Computed values

When ordered Ge0.25Si0.75O2 (P3) (-1% (0001) biaxial strain) is calculated with DFT-r2SCAN, the electron effective mass is 0.60 m₀.

We ran DFT-PBEsol on ordered Ga0.5Al1.5O3 (R3) (under uniaxial strain of +2% in the [0001] direction) and found that its ⟨ε⊥⟩ is -0.387 %.

We ran optB86b-vdW on TiMoN (Fdd2) (remark: doubtful: it includes the strain energy of another functional's geometry) and found that its energy relative to the ordered Imma structure is 0.115 meV per atom.

When FeCoPtNi (Pmmm) is calculated with revPBE, the cell volume per atom is 12.7 A^3/atom.

We ran DFT-PBE on CdZn2SSe2 (Cm) (under uniaxial strain of +0.5% in the [100] direction) and found that its longest Cd bond length in the first coordination shell is 2.672 Å and its ⟨ε⊥⟩ is -0.134 %.

When ordered In0.5Ga0.5N (Pmn21) (ε = +2% along [010], all other strain components zero) is calculated with DFT-PBE, the nearest-neighbor distance averaged over all atoms is 2.030 Å, the distance from gallium to the closest atom in its first coordination shell is 1.970 Å and the longest Ga bond length in the first coordination shell is 2.036 Å.

When CuAl3 (I4/mmm) is calculated with MACE-MPA-0 (machine-learned potential), the E_f is -0.02 eV atom⁻¹.

When MoFeIn (I4mm) is calculated with PET-OMat-S (machine-learned potential), the elastic tensor component C44 is 73.46 GPa, the νH is 0.304, the polycrystalline P-wave velocity is 4.795 km/s, the S-wave velocity of the polycrystalline material is 2.543 km/s and the elastic-constant Debye temperature TD is 335.9 K.

We ran DFT-PBEsol on LaZn2Pt3 (Cmmm) and found that its calculated E_gap is 0.00 eV.

When PbCdSSe (R3m) (+3% biaxial (0001) strain at constant perpendicular cell length) is calculated with rev-vdW-DF2, the hole conductivity effective mass (directional harmonic mean) is 0.567 m₀, the elastic strain energy is 14.59 meV per atom and the average in-plane stress (tensile positive) is 3.002 GPa.

In experiments on PtMnSb (F-43m), the ordered moment is 4.02 μB (for Mn, the spin part alone, by x-ray magnetic circular dichroism). When PtMnSb (I-4m2) is calculated with AM05 (remark: not the ground state), the electronic density of states near the Fermi level (within about 0.4 eV) is 0.483 states/eV per atom and the largest local spin magnetic moment μ_spin is 4.013 Bohr magnetons.

When ZnAl6SiN8 (Pm) is calculated with PET-OMat-S (machine-learned potential), the E_f is -1.29 eV atom⁻¹.

When MgZnHfSnO6 (R3) (under uniaxial strain of +1.2% in the [0001] direction) is calculated with HSE06@PBE, the calculated E_gap is 4.96 eV.

We ran MACE-MPA-0 (machine-learned potential) on PbGeSi14 (P-42m) and found that its modulus of rigidity (Hill average) is 39.90 GPa, its VRH-averaged elastic modulus E is 102.3 GPa, its elastic tensor component C11 is 115.4 GPa, its elastic tensor component C12 is 58.40 GPa, its elastic tensor component C13 is 59.40 GPa and its elastic tensor component C33 is 116.2 GPa.

We ran DFT-PBEsol on HfSi3O8 (R3m) and found that its cell volume per atom is 19.9 A^3/atom.

When ordered Hf0.25Zr0.75Se2 (P-43m) is calculated with SevenNet-l3i5 (machine-learned potential), the E_f is -1.09 eV atom⁻¹.

When ordered CoNiSi0.5Ge0.5 (Pm) is calculated with PET-OMat-S (machine-learned potential), the modulus of rigidity (Hill average) is 73.87 GPa, the VRH-averaged elastic modulus E is 196.3 GPa, the νH is 0.329, the polycrystalline P-wave velocity is 5.923 km/s, the S-wave velocity of the polycrystalline material is 2.990 km/s and the elastic-constant Debye temperature TD is 445.4 K.

When RbSr3AsSe2 (P4/mmm) (-1% (001) biaxial strain) is calculated with DFT-PBEsol, the cell volume per atom is 35.1 A^3/atom.

When Na6S2HCl (C2) is calculated with DFT-PBEsol, the mean distance between the Na site and its first-shell neighbors is 2.558 Å.

When Sc4Ga3BN8 (Pm) is calculated with DFT-PBE, the density is 4.282 g/cm^3, the nearest-neighbor distance averaged over all atoms is 1.902 Å, the unit-cell edge length a is 5.903 Å, the unit-cell edge length b is 3.375 Å, the unit-cell parameter c is 9.965 Å and the cell angle beta (conventional cell) is 90.25 degrees.

We ran DFT-HSE06 on ordered Sc0.25Ga0.25Al0.5N (P4mm) (under uniaxial strain of -2% in the [100] direction) and found that its calculated E_gap is 1.82 eV.

In experiments on unstrained HfO2 (amorphous), the band gap is 5.7 eV (electron energy loss spectroscopy). When rutile HfO2 (under uniaxial strain of -2% in the [100] direction) is calculated with DFT-HSE06, the calculated E_gap is 5.71 eV.

We ran rSCAN on a freestanding sheet of ordered In0.5Ga0.5Te (remark: doubtful) and found that its hole conductivity effective mass (directional harmonic mean) is 0.261 m₀.

We ran PET-OMAD-S (machine-learned potential) on TiWCN (R3m) and found that its elastic tensor component C44 is 203.7 GPa, its νH is 0.259, its polycrystalline P-wave velocity is 6.895 km/s, its S-wave velocity of the polycrystalline material is 3.932 km/s and its elastic-constant Debye temperature TD is 606.5 K.

When Zr2AlN MAX phase (-2% (0001) biaxial strain) is calculated with DFT-PBEsol, the electronic density of states near the Fermi level (within about 0.2 eV) is 0.395 states/eV per atom.

We ran DFT (LDA) on Cd3Mg4O7 (Imm2) (remark: doubtful: it includes the strain energy of another functional's geometry) and found that its E_f is -2.01 eV atom⁻¹.

When SnZnO2 (P4mm) is calculated with vdW-DF-C09, the E_f is -1.37 eV atom⁻¹.

When unstrained CoFe (CuZn type, Pm-3m) is measured, the ordered moment is 3 μB (for Fe, ordered state). We ran DFT-r2SCAN on CsCl-type CoFe (under uniaxial strain of +2% in the [111] direction) and found that its electronic density of states near the Fermi level (within about 0.2 eV) is 0.372 states/eV per atom, its ⟨vF⟩ is 6.136 10⁵ m/s, its spin polarisation in the vicinity of the Fermi level is -31.74 % and its largest local spin magnetic moment μ_spin is 3.005 Bohr magnetons.

When a freestanding sheet of Sb2Ge3O9 (+1% in-plane uniaxial strain perpendicular to the shortest lattice vector) is calculated with DFT (LDA), the VBM depth below vacuum is 6.64 eV.

When wurtzite MgTe (external pressure of 1.5 GPa) is calculated with DFT-PBE, the ΔV/V0 is -3.985 %.

When MnCo (Pm-3m) (+3% biaxial strain in the (111) plane, other dimensions held) is calculated with SCAN, the electronic density of states near the Fermi level (within about 0.2 eV) is 0.871 states/eV per atom, the ⟨vF⟩ is 3.250 10⁵ m/s, the spin polarisation in the vicinity of the Fermi level is 64.38 %, the largest local spin magnetic moment μ_spin is 3.177 Bohr magnetons, the elastic strain energy is 30.07 meV per atom and the average in-plane stress (tensile positive) is 12.64 GPa.

Measurements on HgBr (I4/mmm) find a highest zone-centre phonon of 221 cm⁻¹ (tetragonal, Raman spectroscopy). We ran PET-OMAD-S+D3(BJ) (machine-learned potential) on HgBr (I4/mmm) (remark: without LO-TO splitting) and found that its maximum zone-center phonon frequency (no LO-TO splitting) is 209 cm⁻¹.